First-principles data

formula & symmetry & case & method & remark & result & experiment \\
\hline
SnTi$_{4}$SiN$_{2}$ & #187 & - & PET-OMat-S (machine-learned potential) & - & bulk modulus B 162 GPa & - \\
AgSeO3 & P21/m, no. 11 & - & SevenNet-0 (machine-learned potential) & - & shear modulus (VRH average) 20.36 GPa; VRH Young's modulus 52.99 GPa; Poisson's ratio (Voigt–Reuss–Hill average) 0.301; aggregate compressional wave velocity V$_{P}$ 3.501 km s⁻¹; transverse acoustic velocity v$_{T}$ in polycrystalline form 1.868 km s⁻¹; Debye temperature derived from elastic moduli 261.8 K & - \\
Cd$_{7}$S$_{5}$SeTe & #160 & - & DFT (r2SCAN) & - & unit cell dimension a 3.937 Å; c-axis lattice parameter 68.12 Å; density ρ 6.284 g/cm^3; mean nearest-neighbour (NN) spacing 2.764 Å; distance from cadmium to the closest atom in its first coordination shell 2.730 Å; largest Cd–ligand distance in the first coordination shell 2.996 Å & - \\
Pb$_{2}$I$_{3}$Br & #164 & constrained to the Ba$_{2}$I$_{3}$Br lattice & DFT-PBEsol & doubtful: two programs disagree under PBEsol & m$_{e}$* 0.49 m_0 & - \\
alpha-elemental iron & - & - & PET-OMat-S (machine-learned potential) & - & mean atomic volume 11 Å^3/atom & volume = 11.70 Å³/atom (8 K, diffraction) \\
SnAlCuSe$_{4}$ & #74 & - & hybrid DFT (HSE06) & - & strong-absorption edge at α = 10 × 10⁴ cm⁻¹ 1.791 eV; spectral reflectance at 589 nm 27.63 %; real part of the complex refractive index at 589 nm 3.089; k at 589 nm 0.596; real part of the complex refractive index at 193 nm 2.432; k at 193 nm 2.420 & - \\
Hf$_{2}$MgB$_{6}$ & #191 & - & DFT-PBEsol & - & density of states N(E) averaged over approximately E$_{F}$ ± 0.2 eV 0.160 states/eV per atom & - \\
Al$_{3}$Sb$_{2}$As & #63 & +2.4% strain along [001], no Poisson relaxation & hybrid DFT (HSE06) & - & density of states N(E) averaged over approximately E$_{F}$ ± 0.4 eV 0.278 states/eV per atom & - \\
Pd3Au2Ga2 & C2/m & - & DFT (r2SCAN) & - & enthalpy of formation -0.4 eV/atom & - \\
C3F6 & P-1 & at 1 GPa & HSE06+D3(BJ) & - & mean atomic volume 12 Å^3/atom & - \\
orthorhombic KHg$_2$PSe$_4$ & I222, no. 23 & - & DFT (r2SCAN) & doubtful & cell parameter along the b axis 8.059 Å & - \\
SiSe2 & I-42d & - & r2SCAN+D3(BJ) & - & mean atomic volume 25 Å^3/atom & SiSe2 (Ibam): volume = 28.28 Å³/atom (diffraction) \\